monoclinic AlB5As6 [Pm, no. 6] by rev-vdW-DF2 → ρ 4.783 g/cc, average nearest-neighbor distance ⟨d_NN⟩ 2.108 Å, a-axis lattice constant 6.113 Å, lattice parameter b 3.490 Å, c-axis lattice parameter 8.635 Å, cell angle beta (conventional cell) 90.36 degrees
orthorhombic ordered W1.5Mo0.5Ru [Amm2, no. 38] by SCAN → density of states within about 0.2 eV of the Fermi energy 0.745 states/eV per atom
tetragonal MgFe2O4 [I41/amd, no. 141] by GGA-PBEsol → average volume per atom 10.6 Å³/atom [observed: MgFe2O4 (P4122): volume 9.98 Å³/atom (diffraction)]
tetragonal Ge4C [I-4m2, no. 119] by r2SCAN meta-GGA (remark: without LO-TO splitting) → highest optical phonon frequency at Γ 564 cm-1
rhombohedral AlCu [R-3m, no. 166] by GGA-PBE (remark: without LO-TO splitting) → highest optical phonon frequency at Γ 294 cm-1
orthorhombic CoCu [Pmmn, no. 59] by TPSS → net magnetic moment μ 0.76 μB per atom
tetragonal Li4SrSe2Cl2 [P4/mmm, no. 123] by PBE+D3(BJ)+SOC → computed band gap 2.94 eV
cubic HfNi2 [Fd-3m, no. 227], at the lattice parameters of HfZn2 by DFT-LDA → net magnetic moment μ 0.00 μB per atom
rhombohedral NaLiTaNbO6 [R3, no. 146], (0001)-plane biaxial strain: +1.2% by PET-MAD-S 1.6+D3(BJ) (machine-learned potential) → average volume per atom 11.4 Å³/atom
ReO3-type AlF3, (001) in-plane biaxial strain of +2%, no out-of-plane cell relaxation by GGA-PBEsol (remark: doubtful) → orientationally averaged effective hole mass (harmonic average) 2.345 mₑ
trigonal RhPt3Al6 [P3m1, no. 156] by GGA-PBEsol → density of states within about 0.2 eV of the Fermi energy 0.262 states/eV per atom
Ga2AlP2As [P3m1], at 6 GPa by GGA-PBEsol → total (electronic + ionic) dielectric constant 11.8
orthorhombic Li2Gd3Au7Sn2 [Pnnm, no. 58] by PBE+U → largest atomic spin magnetic moment 6.940 Bohr magnetons
CuCrTiTe4 [Ima2] by GGA-PBE → density of states within about 0.4 eV of the Fermi energy 0.393 states/eV per atom, spin polarization near E_F 17.51 %, largest atomic spin magnetic moment 2.876 Bohr magnetons
rhombohedral MnSiO3 [R-3, no. 148], at the lattice parameters of MnGeO3 by GGA-PBEsol → largest atomic spin magnetic moment 4.426 Bohr magnetons
orthorhombic TiVO4 [Pmn21, no. 31] by GGA-PBE → formation enthalpy -2.68 eV atom⁻¹
rhombohedral Fe7O8 [R-3m, no. 166], uniaxial strain ε = -3% along [0001] by GGA-PBEsol → spin polarization near E_F -13.22 %, largest atomic spin magnetic moment 3.531 Bohr magnetons
tetragonal SrSnO3 [P4/mbm, no. 127] by DFT-LDA → ρ 6.528 g/cc, average nearest-neighbor distance ⟨d_NN⟩ 2.144 Å, a-axis lattice constant 5.618 Å, c-axis lattice parameter 4.099 Å, ⟨d⟩ from the Sn site to its 6 NNs 2.040 Å [observed: SrSnO3 (perovskite, Pnma): density 6.434 g/cm³ (from unit-cell volume)]
Cd2HgS2Se [P3m1] by Stillinger-Weber (force field) (remark: without LO-TO splitting) → highest optical phonon frequency at Γ 359 cm-1
hexagonal NbMoNi6 [P-6m2, no. 187] by WC → computed band gap 0.00 eV
rhombohedral Cr2Te3 [R-3, no. 148] by GGA-PBE → a-axis lattice constant 6.892 Å, c-axis lattice parameter 18.45 Å, ρ 6.388 g/cc, average nearest-neighbor distance ⟨d_NN⟩ 2.729 Å [observed: Cr2Te3 (P-31c): density 7 g/cm³]
orthorhombic ordered Ta0.5Nb0.5N [Ama2, no. 40], (100)-plane biaxial strain: -0.8% by MACE-MPA-0 (machine-learned potential) → average volume per atom 10.8 Å³/atom
cubic Ba2ZrPbO6 [Fm-3m, no. 225] by PW91 → computed minimum direct band gap 1.942 eV
hexagonal NbCrGe [P-62m, no. 189], uniaxial strain ε = +1.5% along [0001] by PET-MAD-S 1.6 (machine-learned potential) → strain energy 2.157 meV/atom, uniaxial stress σ (positive in tension) 3.145 GPa